In3Zr4N3 (P-6m2), without spin polarization by DFT-r2SCAN -> volume 16.9 Å3/atom
Ag2InAlTe4 (I-4) by DFT-r2SCAN -> volume 32.4 Å3/atom
LuNiSi3 (Cmmm) by DFT-r2SCAN -> volume 15.6 Å3/atom
CsKS2 (P6_3/mmc) by r²SCAN+rVV10 -> volume 35.0 Å3/atom
LaPdSi (I4_1md) by DFT-PBEsol -> volume 21.7 Å3/atom
KH3F4 (R-3c) by r²SCAN+rVV10 -> volume 11.1 Å3/atom [measured: volume = 11.86 Å³/atom (diffraction)]
YCoC2 (Amm2) by DFT-r2SCAN -> volume 11.9 Å3/atom
Li4Ca3Si2N6 (C2/m) by DFT-r2SCAN -> volume 11.2 Å3/atom